We ran HSEsol+SOC on hexagonal GeNaSb (P63mc) (-1% biaxial strain in the (0001) plane) and found that its mean atomic volume is 27 Å3/atom.
We ran r2SCAN+D3(BJ)-ATM on monoclinic CuO3Ta (C2/m) and found that its mean atomic volume is 13 Å3/atom.
We ran DFT (r2SCAN) on Cs2NaInI4 (P2/m) and found that its mean atomic volume is 48 Å3/atom.
When Hg2Mg3ZnS4Se2 (Pm) is calculated with DFT (r2SCAN), the mean atomic volume is 24 Å3/atom.
When trigonal BaMg2N2 (P-3m1) is calculated with DFT-LDA, the mean atomic volume is 15 Å3/atom.
We ran MS0 on orthorhombic AgScSe3Sr (Cmcm) and found that its mean atomic volume is 24 Å3/atom.
When orthorhombic Cu3La2Ni (Pmm2) is calculated with r2SCAN+rVV10, the mean atomic volume is 20 Å3/atom.
When orthorhombic KSSeTl (I212121) is calculated with DFT (PBEsol), the mean atomic volume is 31 Å3/atom.
When trigonal AlB5N6 (P3m1) (at 5 GPa) is calculated with DFT (PBEsol), the mean atomic volume is 7 Å3/atom.
We ran WC on chalcopyrite MgP2Si and found that its mean atomic volume is 21 Å3/atom. Measurements on it find a volume of 20.65 Å³/atom (diffraction).
When cubic perovskite BaNbO3 (Pm-3m) is calculated with DFT-LDA, the mean atomic volume is 13 Å3/atom. In experiments on it, the volume is 13.18 Å³/atom (diffraction).
When trigonal Ca2Sb2Sr (P-3m1) is calculated with DFT (r2SCAN), the mean atomic volume is 37 Å3/atom.
We ran AM05 on NbWPt2 (Pmmm) and found that its mean atomic volume is 15 Å3/atom.
When monoclinic CdCu2SSeSnTe2 (Cm) is calculated with DFT (PBEsol), the mean atomic volume is 26 Å3/atom.
When monoclinic S2Se (C2) (+1.5% uniaxial strain along [010]) is calculated with MACE-MPA-0+D3(BJ) (machine-learned potential) (remark: doubtful: it relaxed to a cell whose proportions differ from the given one's by over 8%), the mean atomic volume is 27 Å3/atom.
We ran MACE-MPA-0 (machine-learned potential) on orthorhombic Co2MoTa (Cmmm) and found that its mean atomic volume is 14 Å3/atom.
We ran DFT (PBEsol) on cubic AgBiCu (F-43m) and found that its mean atomic volume is 20 Å3/atom.
When tetragonal Li3O4Re (I-42m) (at 5 GPa) is calculated with SevenNet-l3i5 (machine-learned potential) (remark: doubtful: it relaxed to a cell whose proportions differ from the given one's by over 8%), the mean atomic volume is 11 Å3/atom.
When tetragonal Ag2InSc3 (P4/mmm) is calculated with DFT (r2SCAN), the mean atomic volume is 21 Å3/atom.
When orthorhombic NO2ScZn2 (Cmc21) is calculated with hybrid DFT (HSE06), the mean atomic volume is 13 Å3/atom.
When cubic AlPtTa (F-43m) is calculated with DFT (r2SCAN), the mean atomic volume is 18 Å3/atom.
When hexagonal IrNbP (P-62m) is calculated with DFT-LDA, the mean atomic volume is 14 Å3/atom.
When cubic AlIrLiZr (F-43m) is calculated with SevenNet-l3i5 (machine-learned potential), the mean atomic volume is 16 Å3/atom.
We ran DFT (r2SCAN) on SrPdGa3 (I4mm) and found that its mean atomic volume is 20 Å3/atom.
When rhombohedral ordered SnS0.25Te0.75 (R-3m) is calculated with DFT (r2SCAN), the mean atomic volume is 30 Å3/atom.
When rhombohedral ClLi2LuO6 (R-3) (at 8 GPa) is calculated with DFT (PBEsol), the mean atomic volume is 9 Å3/atom.
We ran r2SCAN+D4 on Sr3P2 (C2/m) and found that its mean atomic volume is 32 Å3/atom.
When TiSi2O6 (P-31m) is calculated with LAK, the mean atomic volume is 9 Å3/atom.
We ran DFT (r2SCAN) on orthorhombic K2MgNa2P4Zn3 (Fmm2) and found that its mean atomic volume is 22 Å3/atom.
When orthorhombic CNTi3V (Imm2) is calculated with MACE-MPA-0 (machine-learned potential), the mean atomic volume is 13 Å3/atom.
When tetragonal Ge2LaNi2 (I4/mmm) is calculated with DFT (r2SCAN), the mean atomic volume is 17 Å3/atom.
When rhombohedral CGe8Si (R3m) is calculated with PET-OMAD-S (machine-learned potential), the mean atomic volume is 20 Å3/atom.